Within DFT-LDA, a (100) slab of ordered Mg$_{0.5}$Zn$_{0.5}$O (Pmma) (film thickness 19.1 Å) is found to have a calculated smallest direct gap of 2.494 eV. Experiment gives Mg0.5Zn0.5O (alloy, P63mc) a band gap of 4.5 eV (film). A (10$\bar{1}$1) slab of ilmenite-type ZnSnO$_3$ (R$\bar{3}$) (film thickness 4.4 Å) was studied in HSE06 hybrid DFT, where its calculated smallest direct gap equals 3.333 eV. Experimentally, bulk ZnSnO3 (R-3) has an optical gap of 3.7 eV (at an unstated temperature, by optical absorption). A (11$\bar{2}$0) slab of Mg$_2$CdZnTe$_4$ (R3m) (film thickness 11.2 Å) was studied in r2SCAN meta-GGA, where its calculated smallest direct gap equals 2.392 eV. The (001) surface of Cs2AgCl (Cmcm) (14.6 Å film) was studied in HSE06 hybrid DFT (remark: doubtful: the gap is so narrow that the bands may be crossed or inverted), where its calculated smallest direct gap equals 0.143 eV.